First-principles data

## AgCoCaSi2 [No. 119], lattice parameters set to CaCoCuSi2 values
DFT (PBEsol) results
net magnetic moment μ: 0.08 μB per atom

## ordered AmOBr0.5Cl0.5 [No. 99]
mBEEF results
net magnetic moment μ: 2.00 μB per atom

## FeBaSeO6 [No. 5], ferromagnetic alignment
DFT (r2SCAN) results
net magnetic moment μ: 0.22 μB per atom

## Mg3Fe2Ce [No. 191]
DFT (r2SCAN) results
net magnetic moment μ: 0.24 μB per atom

## CrOF2 [No. 15]
DFT (PBEsol) results
net magnetic moment μ: 0.50 μB per atom

## ordered NbVRuAl0.75Ga0.25 [No. 215]
DFT (r2SCAN) results
net magnetic moment μ: 0.75 μB per atom

## AlRuBi2O6 [No. 166]
DFT (r2SCAN) results
net magnetic moment μ: 0.10 μB per atom

## Fe5B2Si [No. 140], at a pressure of 6 GPa
DFT (PBEsol) results
net magnetic moment μ: 0.95 μB per atom
experiment: Fe5B2Si (tetragonal Cr5B3 type, I4/mcm) at ambient pressure: saturation moment per atom 1.133 μB (ceramic, 5 K, SQUID magnetometry)

## cubic perovskite VCaO3, lattice parameters set to SrVO3 values
DFT (LDA) results
remark: doubtful
net magnetic moment μ: 0.05 μB per atom

## Ni2Pd3PtFe2 [No. 47]
DFT (r2SCAN) results
net magnetic moment μ: 1.21 μB per atom

## In4Rh2Mn [No. 123]
DFT (r2SCAN) results
net magnetic moment μ: 0.00 μB per atom

## MnSn2Te4 [No. 12], ↑↑↓ spin order
N12-SX results
net magnetic moment μ: 0.16 μB per atom

## CoMnP [No. 189]
optB88-vdW results
net magnetic moment μ: 0.99 μB per atom
experiment: CoMnP (Pnma): saturation moment per atom 1.01 μB (powder, magnetization)

## Ni5Fe7 [No. 25]
DFT (r2SCAN) results
net magnetic moment μ: 1.90 μB per atom

## Ni3Co3Fe [No. 176], -3.6% equibiaxial strain in (0001), other strain components zero
DFT (PBEsol) results
net magnetic moment μ: 1.30 μB per atom

## GaNiPdHf [No. 216], lattice parameters set to TiPdNiGa values
DFT (PBEsol) results
net magnetic moment μ: 0.00 μB per atom

## Ag2Ni7 [No. 189], lattice parameters set to Ni7Cu2 values
DFT (PBEsol) results
net magnetic moment μ: 0.38 μB per atom

## Heusler Co2MnSi, -2% (111) biaxial strain
DFT (PBEsol) results
net magnetic moment μ: 1.25 μB per atom
experiment: unstrained Co2MnSi (L2_1, Fm-3m): saturation moment per atom 1.24 μB

## Cu3TeO3F3 [No. 146]
DFT (PBEsol) results
net magnetic moment μ: 0.20 μB per atom

## Zn6IrEuBa [No. 156]
HISS results
net magnetic moment μ: 0.82 μB per atom

## HMnOI [No. 26], -2% (010) biaxial strain
hybrid DFT (HSE06) results
net magnetic moment μ: 0.00 μB per atom

## NpP [Pm-3m]
PBEsol+SOC results
net magnetic moment μ: 1.69 μB per atom

## MnLi2TeO6 [No. 146], ↑↑↓ spin order
PBEsol+U results
net magnetic moment μ: 0.10 μB per atom

## MnMg6O8 [No. 225], under uniaxial strain of +0.5% in the [001] direction
PBEsol+SOC results
net magnetic moment μ: 0.20 μB per atom

## Ni2TiSb [No. 225], lattice parameters set to ZrNi2Sb values
LDA (VWN) results
net magnetic moment μ: 0.00 μB per atom

## Ni3Co7 [No. 12]
N12 results
net magnetic moment μ: 1.26 μB per atom

## Ni12Fe3Mn [No. 123]
hybrid DFT (HSE06) results
net magnetic moment μ: 1.47 μB per atom

## Mn2CoIn [F-43m], +3.6% biaxial strain in the (001) plane
WC results
remark: doubtful
net magnetic moment μ: 0.40 μB per atom
experiment: unstrained Mn2CoIn (F-43m): saturation moment per atom 0.475 μB (polycrystal, 5 K, SQUID)

## TiVF6 [I4/mmm], on the lattice of ZrVF6
r²SCANh results
net magnetic moment μ: 0.00 μB per atom

## CoFeTi2Sb2 [No. 160]
DFT (LDA) results
net magnetic moment μ: 0.15 μB per atom

## MnCoNi14 [Amm2], -2.4% uniaxial strain along [010]
DFT (r2SCAN) results
net magnetic moment μ: 0.97 μB per atom

## NiFeF6 [No. 148], at a pressure of 4 GPa
DFT (PBEsol) results
net magnetic moment μ: 0.75 μB per atom